Simulation summary

rhombohedral TiMo(PO$_4$)$_3$ in No. 161 by DFT (r2SCAN) => mean atomic volume 13.6 Å³/atom
Ca3Pt4Al7 in C2/m by DFT (r2SCAN) => net magnetic moment μ 0.00 μB/atom
(10$\bar{1}$3)-oriented hexagonal ZrAuGa surface in No. 187 by DFT (PBEsol) => surface energy 1.70 J/m2
monoclinic SrZn$_2$(AsO$_4$)$_2$ in No. 14 by hybrid DFT (HSE06) => mean atomic volume 15.2 Å³/atom [experiment: volume 14.89 Å³/atom (diffraction)]